Computed values

According to PBE, rocksalt lithium hydride (at p = 5 GPa) has a mean atomic volume of 7.3 Å³/atom. Experimentally, LiH (Fm-3m) at ambient pressure has a volume of 8.16 Å³/atom (diffraction).